DFT-PBE predicts that ZrSiC2 (R3m) has a computed energy band gap of 1.00 eV. rev-vdW-DF2 gives orthorhombic GeS (+2.4% biaxial strain in the (100) plane, other dimensions held) a computed energy band gap of 1.36 eV. Experiment gives unstrained GeS (Pnma) a band gap of 1.6 eV. PET-OMat-S (machine-learned potential) predicts that TaTiSi4 (F222) (+4.5% uniaxial strain along [100]) has an E(ε) − E(0) of 24.57 meV per atom and a uniaxial stress σ (positive in tension) of 11.48 GPa. DFT-PBEsol predicts that LaIr3GeSi (P6/mmm) has a unit-cell edge length a of 5.603 Å, a unit-cell edge length c of 7.503 Å, a crystal density of 13.29 g/cc, an average nearest-neighbor distance of 2.579 Å, a shortest La nearest-neighbour distance of 3.235 Å and a distance from La to its farthest first-shell neighbor of 3.752 Å. rev-vdW-DF2 gives laurionite (HPbOCl) a unit-cell edge length a of 7.086 Å, a b-axis lattice constant of 4.030 Å, a unit-cell edge length c of 9.737 Å, a crystal density of 6.202 g/cc, an average nearest-neighbor distance of 1.753 Å and a shortest Cl nearest-neighbour distance of 2.627 Å. In the lab, HPbOCl (Pnma) shows a = 7.111, b = 4.02, c = 9.699 Å (diffraction, on the paper's own axes) and a density of 6.24 g/cm³ (laurionite, artificial crystals). DFT-PBEsol predicts that PbMgFeH6 (F-43m) (at 12 GPa) (remark: doubtful: the gap is so narrow that the bands may be inverted) has a harmonic mean of the directional hole effective masses of 1.025 m0. GFN1-xTB (tight binding) gives Al5P4As (I-4m2) a lowest ω_opt(Γ) (< 0 if imaginary) of 70.66 cm-1. LAK predicts that SnSiO4 (Cc) has an electron effective mass of 0.49 m0.